With hybrid DFT (HSE06), we obtain for a slab model of the (101̄0) surface of intermetallic FePt₂ (≈15-Å-thick layer) a theoretical band gap of 0.00 eV.

With BEEF-vdW, we obtain for the (010) surface plane of niobium platinum silicide (NbPtSi) (#62) (film thickness 3.8 Å) a theoretical band gap of 0.00 eV.

With hybrid DFT (HSE06), we obtain for the (100) surface plane of magnesium manganese copper sulfide (MgMnCu₂S₄) (#121) (film thickness 8.0 Å) a theoretical band gap of 0.41 eV.

With evGW0@r2SCAN, we obtain for yttrium aluminum nitride (Y₂AlN₃) (#12) a theoretical band gap of 1.33 eV.

With HISS, we obtain for the (010) surface plane of Hf2 N2 Se1 (#71) (film thickness 12.3 Å) a theoretical band gap of 3.62 eV.

Measurements on Ga0.2In0.8P (alloy, F-43m) find a band gap of 1.54 eV (single crystal, 300 K, direct, absorption). With hybrid DFT (HSE06), we obtain for indium gallium phosphide (In₄GaP₅) (#119) a theoretical band gap of 1.49 eV.

Measurements on P0.5As0.5 (alloy, Cmce) find a band gap of 0.26 eV (absorption edge from polarised infrared reflection). Calculations on As1 P1 (#10) with HSE06+D3(BJ) yield a theoretical band gap of 0.00 eV.

Experimentally, BaCu2Se2 (Pnma) has a band gap of 1.8 eV (powder, 295 K, diffuse reflectance). Calculations on orthorhombic BaCu₂Se₂ with M05 yield a theoretical band gap of 2.69 eV.

With hybrid DFT (HSE06), we obtain for lithium dysprosium selenide (LiDySe₂) (#166) a theoretical band gap of 0.00 eV.

Calculations on the (110) surface of ScHfIr2 (P4/mmm) (11.0 Å film) with hybrid DFT (HSE06) yield a theoretical band gap of 0.00 eV.

Calculations on Cd1 Mg1 Se1 Te1 (#160) with DFT (LDA) yield a theoretical band gap of 0.80 eV.

Calculations on the (100) surface of ScZrS (P4/nmm) (9.0 Å film) with DFT (r2SCAN) yield a theoretical band gap of 0.00 eV.

Calculations on intermetallic YAu₂ (#139) with DFT (PBEsol) yield a theoretical band gap of 0.00 eV.

Calculations on intermetallic DyNiIn₂ (#63) with DFT (r2SCAN) yield a theoretical band gap of 0.00 eV.

With hybrid DFT (HSE06), we obtain for Mg8 Si1 Sn3 (#221) a theoretical band gap of 0.33 eV.

Calculations on the (010) surface plane of tantalum gallium nitride (Ta₄Ga₂N) (#55) (film thickness 14.7 Å) with DFT (PBEsol) yield a theoretical band gap of 0.00 eV.